Formula	Symmetry	Case	Functional	Remark	Result	measured
orthorhombic germanium(II) sulfide	-	2D sheet, layer count 2	HSE06@PBE	-	computed band gap Eg 2.01 eV	GeS (Pnma): band gap = 1.6 eV (nanostructure, 60 layers, absorption edge)
indium(II) telluride (InTe)	R3m	-	PET-MAD-S 1.6+D3(BJ) (machine-learned potential)	-	heat of formation -0.47 eV atom⁻¹	InTe (I4/mcm): formation enthalpy = -17.2 kcal/mol (298 K)
SrAl2Si2	P-3m1	Ga substituting for Si, 1 in 12	DFT-PBEsol	doubtful	avg. dopant–NN distance (4 neighbors) 2.569 Å	-
Ga3Al2PAs4	Cm	-	PET-OMAD-S (machine-learned potential)	-	bulk modulus B 68 GPa	-
(110) CsCl-type PdIn surface	-	13.8 Å thin film	DFT-PBEsol	-	E_vac − EF 4.62 eV	-
TiTaC2	R-3m	S substituting for C, 12.5% S	DFT-PBEsol	-	lattice parameter a 3.152 Å; cell length c 15.40 Å; avg. dopant–NN distance (6 neighbors) 2.376 Å; per-atom volume change ΔV/V0 5.549 %	-
W2MoGe2Si4	Fmm2	neutral germanium vacancy defect, calculated in a cell of 27 atoms	DFT-r2SCAN	-	mean radial displacement of the defect's first coordination shell (positive outward) -0.035 Å; maximum displacement of a host atom from its unrelaxed position 0.220 Å	-
3R-tungsten(IV) sulfide	R3m	2D sheet, layer count 2	rev-vdW-DF2	doubtful	ionisation energy 5.57 eV	WS2 (R3m): ionisation energy = 5.74 eV (film, 1 layer)
(10-10) hcp aluminium surface	P6_3/mmc	7.4 Å thin film	PW91	doubtful: it includes the strain energy of another functional's geometry	specific surface energy 0.78 J m-2	Al (Fm-3m): mean surface energy = 0.98 J/m² (solid-vapor surface)
GeSb2Se4	R3m	2D sheet, 1L nanosheet	r2SCAN+rVV10	doubtful	ionisation energy 4.97 eV	-
theta-Al2Cu	I4/mcm	-	SCAN	-	near-Fermi-level density of states (DOS, window half-width ≈ 0.4 eV) 0.334 states/eV per atom	-
Mo4S7Se	P3m1	-	PBE+D3(BJ)	-	elastic constant C13 11.02 GPa; elastic constant C33 64.12 GPa; elastic constant C44 21.18 GPa	-
(010) HfTiGe2 surface	Amm2	5.7 Å thin film	DFT (LDA)	-	near-Fermi-level density of states (DOS, window half-width ≈ 0.2 eV) 0.876 states/eV per atom	-
Ba3CaF4Cl4	I4mm	-	WC	-	heat of formation -3.43 eV atom⁻¹	-
MgZn2O3	P1	neutral O vacancy (site 2 of 6), 24-atom cell	DFT-PBE	-	mean radial displacement of the defect's first coordination shell (positive outward) -0.032 Å; maximum displacement of a host atom from its unrelaxed position 0.762 Å	-
(110) β′-AgCd surface	-	9.4 Å thin film	DFT-r2SCAN	-	avg. NN distance rNN 2.912 Å; slab thickness between the outermost nuclei 7.572 Å; shortest interatomic distance 2.905 Å	-